{"compound": "tetragonal NbSiP", "space_group": "P4/nmm, tetragonal", "method": "DFT (PBE)", "ΔEf [eV atom⁻¹]": -0.7}
{"compound": "orthorhombic ZrCuZn", "space_group": "Imma, orthorhombic", "system": "compare: structure", "method": "RPBE", "V0 (RPBE) [Å³/atom]": 16.68, "E_form (GGA-RPBE) [eV atom⁻¹]": -0.202, "largest magnetic moment on any atom in GGA-RPBE [Bohr magnetons]": 0.69}
{"compound": "CdTe", "space_group": "P4/nmm", "lab value": "CdTe (F-43m): cohesive energy = 96 kcal/mol (four-coordinate structure); CdTe (zinc blende, F-43m): density = 5.8 g/cm³", "method": "DFT (PBE)", "density [g/cm³]": 5.56, "atomisation energy per atom [eV atom⁻¹]": 1.92}
{"compound": "monoclinic ZrIBr", "space_group": "P2_1/m, monoclinic", "method": "r²SCAN+rVV10", "computed lowest direct bandgap [eV]": 0.40}
{"compound": "rhombohedral chromium(III) sulfide", "space_group": "R-3c, rhombohedral", "method": "r2SCAN meta-GGA", "magnetization M [μB/atom]": 1.2}
{"compound": "CsLi2Sb", "space_group": "Pmmn", "method": "DFT (PBE)", "density [g/cm³]": 3.45, "energy relative to the most stable decomposition products [meV/atom]": -27, "atomisation energy per atom [eV atom⁻¹]": 2.24}
{"compound": "orthorhombic Ce4Ni15Al5", "space_group": "Amm2, orthorhombic", "method": "r2SCAN meta-GGA", "atomic volume [Å³/atom]": 14}
{"compound": "orthorhombic SrB", "space_group": "Cmcm, orthorhombic", "method": "r2SCAN meta-GGA", "atomic volume [Å³/atom]": 24}
{"compound": "FeAuF4", "space_group": "C2/m", "method": "PBE+U", "magnetization M [μB/atom]": 0.0}
{"compound": "NaBeP", "space_group": "P-6m2", "method": "a fit to the RPA's screening (on r²SCAN's bands)", "inverse screening length μ [Å⁻¹]": 1.16}
{"compound": "scacchite (manganese(II) chloride)", "space_group": "R-3m, rhombohedral", "method": "r²SCAN+rVV10", "magnetization M [μB/atom]": 0.0}
{"compound": "tetragonal FeAu3", "space_group": "P4/mmm, tetragonal", "lab value": "FeAu3 (alloy, Fm-3m): ordered moment = 3 μB (for Fe, SQUID magnetometry), saturation moment per atom = 0.725 μB", "method": "r2SCAN meta-GGA", "maximum on-site magnetic moment [Bohr magnetons]": 3.26, "volume magnetization μ0M [T]": 0.00, "abs(P(EF)) [%]": 0.0, "E(lowest non-FM order) − E(FM) [meV per magnetic atom]": -67}